In in I4/mmm by LDA => average DOS within approximately ±0.2 eV of the Fermi level 0.446 states/eV per atom, mean Fermi speed 14.92 10⁵ m/s, Drude ħω_p (rms average over x, y and z) 10.58 eV, ab-plane unscreened plasma frequency 10.71 eV, free-carrier plasma energy in the c direction 10.31 eV, (ρλ)_avg over directions 7.072 10⁻¹⁶ Ω m² [expt.: plasma energy 10.9 eV (unrestricted Drude plus two-Lorentz fit)]
antifluorite Na₂Se in Fm-3m, no. 225, (001) plane strained biaxially by +3% by GW (G0W0@PBE) => theoretical energy band gap 3.48 eV
luzonite AlGa₃As₄ by HSE06 (remark: doubtful: it includes the strain energy of another functional's geometry) => ΔE_mix vs. F-43m GaAs and F-43m AlAs 2.059 meV/atom
hcp Hf in P6₃/mmc, no. 194 by LDA (remark: without LO-TO splitting) => top zone-centre optical mode 113 1/cm
wurtzite CdTe by PBE (remark: doubtful: it includes the strain energy of another functional's geometry) => energy relative to zinc blende 4.13 meV/atom
GaInAs2 in R-3m by r2SCAN => average DOS within approximately ±0.2 eV of the Fermi level 0.541 states/eV per atom, mean Fermi speed 7.709 10⁵ m/s
Ag1 Al1 in P3m1, no. 156 by PW91 (remark: doubtful) => average DOS within approximately ±0.2 eV of the Fermi level 0.305 states/eV per atom, mean Fermi speed 7.281 10⁵ m/s
wurtzite ZnO in P63mc, -0.8% biaxial strain in the (0001) plane by PBEsol => unit-cell parameter a 3.212 Å, c-axis lattice parameter 5.268 Å, ρ 5.743 g/cc, mean NN distance 1.968 Å, shortest O–X distance (X in the first shell) 1.968 Å, d_max from O to its first coordination shell 1.974 Å [expt.: unstrained ZnO (hexagonal (6mm), P63mc): density 5.68 g/cm³ (single crystal); unstrained ZnO (wurtzite, P63mc): a = 3.24, c = 5.18 Å]